Simulation summary

W2MoSe9 in Cmmm by r²SCAN → crystal density 5.041 g/cc, average nearest-neighbor distance ⟨d_NN⟩ 2.459 Å, unit-cell parameter a 9.543 Å, lattice parameter b 16.52 Å, lattice parameter c 4.906 Å, average distance from the Se site to its 2 nearest neighbors 2.467 Å
Al4N2PAs in Imm2 by PBE+D3(BJ) → crystal density 2.625 g/cc, average nearest-neighbor distance ⟨d_NN⟩ 2.102 Å, unit-cell parameter a 3.601 Å, lattice parameter b 13.19 Å, lattice parameter c 6.442 Å, average distance from the Al site to its 3 nearest neighbors 2.114 Å
NaYS2 in R-3m by PBE → crystal density 3.192 g/cc, average nearest-neighbor distance ⟨d_NN⟩ 2.797 Å, unit-cell parameter a 3.980 Å, lattice parameter c 20.03 Å, average distance from the Na site to its 6 nearest neighbors 2.936 Å [experimental value: a = 3.96 Å (X-ray diffraction)]
ZrSn3O8 in I-42m by PBEsol → crystal density 6.981 g/cc, average nearest-neighbor distance ⟨d_NN⟩ 2.024 Å, unit-cell parameter a 5.051 Å, lattice parameter c 10.73 Å
NiSc2O4 in I4/mmm by r²SCAN → crystal density 4.663 g/cc, average nearest-neighbor distance ⟨d_NN⟩ 1.893 Å, unit-cell parameter a 3.727 Å, lattice parameter c 10.90 Å, mean radius of the first coordination shell around the scandium site 1.915 Å
Pb2BiNbO6 in P4/mmm by PBEsol → crystal density 9.005 g/cc, average nearest-neighbor distance ⟨d_NN⟩ 2.224 Å, unit-cell parameter a 4.218 Å, lattice parameter c 8.418 Å, average distance from the Nb site to its 2 nearest neighbors 1.916 Å
HfNbV2Se8 in P2/m by LDA → crystal density 6.963 g/cc, average nearest-neighbor distance ⟨d_NN⟩ 2.465 Å, unit-cell parameter a 6.372 Å, lattice parameter b 3.397 Å, lattice parameter c 11.07 Å, β (conventional cell) 90.15 °
Li2NaPb in Fm-3m by PBEsol → crystal density 4.840 g/cc, average nearest-neighbor distance ⟨d_NN⟩ 3.007 Å, unit-cell parameter a 6.945 Å, average distance from the Na site to its 8 nearest neighbors 3.007 Å
Sr2CdReO6 in Fm-3m by PBE → crystal density 6.589 g/cc, average nearest-neighbor distance ⟨d_NN⟩ 2.160 Å, unit-cell parameter a 8.313 Å, average distance from the Cd site to its 6 nearest neighbors 2.230 Å
NiCuAl4 in P4/mmm by PBE → crystal density 4.034 g/cc, average nearest-neighbor distance ⟨d_NN⟩ 2.475 Å, unit-cell parameter a 4.130 Å, lattice parameter c 5.555 Å, average distance from the Ni site to its 10 nearest neighbors 2.530 Å
GaIn6As5Sb2 in R3m by PBEsol → crystal density 5.582 g/cc, average nearest-neighbor distance ⟨d_NN⟩ 2.640 Å, unit-cell parameter a 4.354 Å, lattice parameter c 74.84 Å, average distance from the In site to its 4 nearest neighbors 2.681 Å
ZrTi3Si2Ge2 in Pm by r²SCAN → crystal density 5.616 g/cc, average nearest-neighbor distance ⟨d_NN⟩ 2.557 Å, unit-cell parameter a 5.130 Å, lattice parameter b 3.725 Å, lattice parameter c 6.751 Å, β (conventional cell) 90.69 °
PbZnSe2 in P-6m2 by rev-vdW-DF2 → crystal density 5.724 g/cc, average nearest-neighbor distance ⟨d_NN⟩ 2.601 Å, unit-cell parameter a 4.062 Å, lattice parameter c 17.48 Å, mean radius of the first coordination shell around the selenium site 2.632 Å
Na4BrCl3 in Pm-3m, +1.5% equibiaxial strain in (001) by PBEsol → crystal density 2.458 g/cc, average nearest-neighbor distance ⟨d_NN⟩ 2.824 Å, d_min(Br–first shell) 2.824 Å, d_max from Br to its first coordination shell 2.884 Å, strain along the (001) plane normal -0.601 %
HgMnSeTe in P3m1 by PBEsol → crystal density 6.588 g/cc, average nearest-neighbor distance ⟨d_NN⟩ 2.626 Å, unit-cell parameter a 4.367 Å, lattice parameter c 7.052 Å, average distance from the Mn site to its 4 nearest neighbors 2.606 Å
Hg5S4Te in I-4m2 by PBE → crystal density 7.245 g/cc, average nearest-neighbor distance ⟨d_NN⟩ 2.636 Å, unit-cell parameter a 4.349 Å, lattice parameter c 30.51 Å, average distance from the Hg site to its 4 nearest neighbors 2.659 Å
HfWNb2O8 in Cmm2 by PBEsol → crystal density 7.962 g/cc, average nearest-neighbor distance ⟨d_NN⟩ 2.001 Å, unit-cell parameter a 6.837 Å, lattice parameter b 6.913 Å, lattice parameter c 5.967 Å, average distance from the Nb site to its 6 nearest neighbors 2.048 Å
Sn2GeSiN4 in Pmc2_1 by LDA → crystal density 6.350 g/cc, average nearest-neighbor distance ⟨d_NN⟩ 1.892 Å, unit-cell parameter a 5.515 Å, lattice parameter b 7.527 Å, lattice parameter c 4.966 Å, average distance from the Sn site to its 4 nearest neighbors 2.421 Å
Ga3AlSb4 in Pm by PBEsol → crystal density 5.223 g/cc, average nearest-neighbor distance ⟨d_NN⟩ 2.650 Å
W3Mo5N8 in Pmm2, Pmm2 ordered phase, 44% dissimilar pairs by r²SCAN → crystal density 11.83 g/cc, average nearest-neighbor distance ⟨d_NN⟩ 2.151 Å, unit-cell parameter a 2.838 Å, lattice parameter b 11.47 Å, lattice parameter c 4.931 Å
B2 ErZn in Pm-3m by PBEsol (remark: not the ground state) → crystal density 8.962 g/cc, average nearest-neighbor distance ⟨d_NN⟩ 3.036 Å, unit-cell parameter a 3.506 Å, average distance from the Er site to its 8 nearest neighbors 3.036 Å [experimental value: a = 3.531 Å (CsCl type)]
HfMo2 in Fd-3m by PBEsol → crystal density 11.69 g/cc, average nearest-neighbor distance ⟨d_NN⟩ 2.802 Å, unit-cell parameter a 7.494 Å, average distance from the Mo site to its 6 nearest neighbors 2.650 Å [experimental value: a = 7.562 Å (MgCu2 type); HfMo2 (phase not stated): density = 11.5 g/cm³ (approximate)]
Mg2LiSc3In2 in P-4m2 by PBE → crystal density 3.987 g/cc, average nearest-neighbor distance ⟨d_NN⟩ 3.025 Å, unit-cell parameter a 4.962 Å, lattice parameter c 7.106 Å, average distance from the Sc site to its 8 nearest neighbors 3.068 Å
W2SeO9 in Cmmm by PBE → crystal density 5.666 g/cc, average nearest-neighbor distance ⟨d_NN⟩ 1.865 Å, unit-cell parameter a 7.400 Å, lattice parameter b 12.34 Å, lattice parameter c 3.792 Å, average distance from the Se site to its 6 nearest neighbors 1.841 Å
CaCr2PAs in I4mm by PBEsol → crystal density 5.188 g/cc, average nearest-neighbor distance ⟨d_NN⟩ 2.455 Å, unit-cell parameter a 3.871 Å, lattice parameter c 10.68 Å, average distance from the Cr site to its 4 nearest neighbors 2.338 Å
Hf3Bi2S3 in P-62m by PBE → crystal density 8.942 g/cc, average nearest-neighbor distance ⟨d_NN⟩ 2.649 Å, unit-cell parameter a 7.339 Å, lattice parameter c 4.179 Å, average distance from the Bi site to its 6 nearest neighbors 3.091 Å
W2B in Pbcn by r²SCAN → crystal density 16.04 g/cc, average nearest-neighbor distance ⟨d_NN⟩ 2.144 Å, unit-cell parameter a 4.749 Å, lattice parameter b 6.148 Å, lattice parameter c 5.369 Å, average distance from the B site to its 6 nearest neighbors 2.161 Å [experimental value: W2B (γ, tetragonal, I4/mcm): density = 17.14 g/cm³]
MnNiO2 in P3m1 by PBE → crystal density 6.029 g/cc, average nearest-neighbor distance ⟨d_NN⟩ 2.136 Å, unit-cell parameter a 3.093 Å, lattice parameter c 14.52 Å, average distance from the Mn site to its 6 nearest neighbors 2.168 Å
Hf3Si3N8 in Pm by PBEsol → crystal density 6.534 g/cc, average nearest-neighbor distance ⟨d_NN⟩ 1.819 Å, unit-cell parameter a 8.088 Å, lattice parameter b 3.145 Å, lattice parameter c 8.158 Å, β (conventional cell) 116.3 °
ZrTa2N3 in C2/m by PBE → crystal density 12.24 g/cc, average nearest-neighbor distance ⟨d_NN⟩ 2.202 Å, unit-cell parameter a 13.78 Å, lattice parameter b 3.168 Å, lattice parameter c 6.316 Å, β (conventional cell) 103.2 °
Ag4NBr in P-43m by PBEsol → crystal density 6.338 g/cc, average nearest-neighbor distance ⟨d_NN⟩ 2.080 Å, unit-cell parameter a 5.163 Å, mean radius of the first coordination shell around the silver site 2.002 Å
cubic CaTiO3 in Pm-3m by PBE → crystal density 3.854 g/cc, average nearest-neighbor distance ⟨d_NN⟩ 2.103 Å, unit-cell parameter a 3.884 Å, average distance from the Ca site to its 12 nearest neighbors 2.746 Å [experimental value: a = 3.81 Å (perovskite (E2_1), indexed as cubic perovskite type); CaTiO3 (orthorhombic phase II, Pnma): density = 4.1 g/cm³ (298 K)]